Calculated properties

Crystal	Symmetry	System	Functional	Remark	Result	measured
Cs2HgSe2	C2/m	+2.4% biaxial strain in the (001) plane	r2SCAN	-	V/N 46 Å^3/atom	unstrained Cs2HgSe2 (Pbam): volume 39.83 Å³/atom (100 K, diffraction)
TaMo$_{5}$W$_{3}$	#44	-	r2SCAN	-	cell length a 3.173 Å; length of lattice vector b 9.529 Å; c 9.532 Å; ρ$_{calc}$ 13.97 g/cc; mean NN distance 2.727 Å	-
HfWO$_{4}$	#109	-	PBEsol	-	calculated energy gap 0.0 eV	-
Ca$_{2}$PbCl$_{6}$	#162	P-31m order with 33% unlike pairs	LDA	doubtful: it includes the strain energy of another functional's geometry	E − E(P$\bar{3}$1m order, 67% unlike pairs) 4.179 meV/atom	-
RbKBa$_{2}$Sb$_{2}$	#187	-	SevenNet-l3i5 (machine-learned potential)	-	incompressibility 20 GPa	-
C$_{14}$H$_{18}$Br$_{2}$At$_{2}$N$_{2}$	#2	-1.5% uniaxial strain along [100]	HSE06	-	V/N 15 Å^3/atom	-
Rh$_{2}$Cd$_{3}$	#164	-	PBEsol	without LO-TO splitting	ω$_{max}$(Γ) 217 1/cm	-
alpha-arsenic telluride	-	+1.5% shear strain between [001] and [010]	r2SCAN+D3(BJ)	-	mean NN distance 2.705 Å; shortest Te–X distance (X in the first shell) 2.642 Å; maximum first-shell bond length around tellurium 3.306 Å	-
Ge$_{2}$Sb$_{4}$SeTe$_{7}$	#6	+3.38% shear strain between [010] and [001]	rev-vdW-DF2	doubtful: the gap is so narrow that the bands may be crossed or inverted	calculated energy gap 0.1 eV	-
Ta$_{4}$RhNi	#97	-	r2SCAN	-	V/N 16 Å^3/atom	-
Ag$_{3}$AlGa$_{2}$S$_{6}$	#159	+0.8% uniaxial strain along [11-20]	SG4	doubtful	direction-averaged hole mass m$_{h}$ (harmonic mean) 0.586 m_e	-
ordered W$_{0.75}$Mo$_{0.25}$O$_{3}$	#107	-1.2% uniaxial strain along [100]	evGW0@r2SCAN	doubtful	optical extinction coefficient at a wavelength of 589 nm 0.029	-
Ag$_{2}$Cu$_{2}$Al	#44	-2% uniaxial strain along [100]	PBEsol	-	V/N 14 Å^3/atom	-
SrFeBi2O6	R3	+3% uniaxial strain along [0001], other dimensions held	B1WC	doubtful: the step to a band edge, which was taken from another method's bands, may not hold here	calculated energy gap 0.5 eV	-
PdCu$_{4}$In	#216	-	LDA	-	near-Fermi-level density of states (DOS, window half-width ≈ 0.2 eV) 0.319 states/eV per atom	-
SnTiMoS$_{6}$	#156	on the lattice of SnZrMoS6	HSE06	-	calculated energy gap 0.0 eV	-
Os$_{6}$BSi$_{2}$	#189	-	HSE06	-	lowest zone-center optical phonon frequency (negative if imaginary) 75.95 1/cm	-
Fe$_{5}$MnNi$_{6}$	#71	-	SevenNet-l3i5 (machine-learned potential)	-	incompressibility 211 GPa	-
C$_{8}$H$_{6}$Se$_{2}$	#14	at 1 GPa	MGGAC	doubtful	electron effective mass m* 2.19 m_e	-
C$_{28}$H$_{12}$F$_{4}$N$_{4}$O$_{2}$S$_{2}$	#2	-	PBEsol+D3	doubtful: the gap is so narrow that the bands may be inverted	direction-averaged hole mass m$_{h}$ (harmonic mean) 2.148 m_e	-
InAgSe$_{2}$	#113	-	PET-OMat-S+D3(BJ) (machine-learned potential)	without LO-TO splitting	ω$_{max}$(Γ) 187 1/cm	InAgSe2 (I-42d): highest zone-centre phonon 219 cm⁻¹ (single crystal, polarised far-infrared reflectivity at room temperature)
Nb$_{4}$CN$_{3}$	#65	-	PET-MAD-S 1.6 (machine-learned potential)	-	lowest zone-center optical phonon frequency (negative if imaginary) 79.71 1/cm	-
SrHfGe$_{2}$O$_{6}$	#216	-	PBEsol	-	E$_{f}$ -2.3 eV/atom	-
hexagonal LiO	P63/mmc	-1.5% biaxial strain in the (10-10) plane	QSGW	-	calculated smallest direct gap 7.566 eV	unstrained LiO (P63/mmc): optical gap 3.0 eV (powder, 295 K, UV/Vis diffuse reflectance)
CaCo$_{2}$Sn$_{7}$	#139	-	MACE-MPA-0 (machine-learned potential)	-	E$_{f}$ -0.2 eV/atom	-
MgV$_{3}$N	#221	-	r2SCAN	-	magnetic moment 0.5 μ_B/atom	-
Cd$_{3}$Mg$_{5}$S$_{4}$Se$_{4}$	#156	-	r2SCAN	-	ρ$_{calc}$ 3.687 g/cc; mean NN distance 2.518 Å; cell length a 4.159 Å; c 27.15 Å; mean Mg-site bond distance (CN = 4) 2.524 Å	-
FeIr$_{4}$In$_{3}$	#123	-	r2SCAN+SOC	-	magnetic moment 0.5 μ_B/atom	-
La$_{2}$AsN	#123	+2.4% uniaxial strain along [110], other dimensions held	r2SCAN+D3(BJ)	-	strain energy per atom 7.418 meV/atom; uniaxial stress (+ tensile, − compressive) 3.965 GPa	-
tetragonal Li₂MgSiTe₄	No. 82	-	PET-OMat-S (machine-learned potential)	-	E$_{f}$ -0.6 eV/atom	-
AsCl$_{5}$ (arsenic pentachloride)	#12	at 1 GPa	rev-vdW-DF2	-	electron effective mass m* 0.42 m_e	-
ScRhGe	P-62m	-0.8% uniaxial strain along [11-20]	HSE06	-	calculated energy gap 0.0 eV	-